compound; space group; functional; remark; formation energy [eV atom⁻¹]; experimental value
MgZn2Cl6; C2/m; DFT-LDA; -; -1.55; -
Ti2HfMo2; R-3m; MACE-MPA-0 (machine-learned potential); -; -0.10; -
TaAs2; P6_422; DFT-LDA; -; -0.18; -
ZrCo2P2; P-3m1; r²SCAN; -; -0.93; -
SrMg2Si2; I4/mmm; SevenNet-l3i5 (machine-learned potential); -; -0.33; -
KBiSSe; R3m; MS2; doubtful: it includes the strain energy of another functional's geometry; -0.83; -
ordered Mg0.2Hg0.8Se0.4Te0.6; R3m; r²SCAN; -; -0.38; -
ZrPd2In; P6_3/mmc; PET-OMAD-S (machine-learned potential); -; -0.68; -
ordered In0.5Ga0.25Al0.25As0.75P0.25; Cm; rMS-RPBEl; -; -0.32; -
Ru2Si3; I4/mmm; GGA-PBEsol; -; -0.45; -
In2B2As3Sb; Cm; HSE; -; 0.13; -
SnPbGe3Si3; Pm; SOGGA; -; 0.17; -
SnF3; Fm-3m; SCAN+rVV10; -; -2.54; -
RhCu7; Fm-3m; HSE; -; -0.01; -
Ta3RuCN3; Pm; r²SCAN; -; -0.75; -
AgBrCl; P2_1/m; vdW-DF-cx; -; -0.45; -
LaPbSbO6; P312; r²SCAN; -; -2.04; -
MgSb2; I4122; GGA-PBEsol; -; -0.16; -
NbPt; P4/mmm; PET-OMAD-S (machine-learned potential); -; -0.65; -
ordered Sc0.375In0.375Al0.125Ga0.125N; P2/m; DFT-LDA; doubtful: it includes the strain energy of another functional's geometry; -1.03; -
K3La2YTe6; C2/m; GGA-PBEsol; -; -1.43; -
Ba2MnZn2P2O2; I4/mmm; GGA-PBEsol; -; -1.33; -
LaZnGe2Si; I4mm; HSE; doubtful: it includes the strain energy of another functional's geometry; -0.34; -
Zn4La; I4/mmm; DFT-LDA; -; -0.26; Zn4La (Cmcm): formation enthalpy -162 kJ/mol (powder, 298 K, solution calorimetry in liquid tin)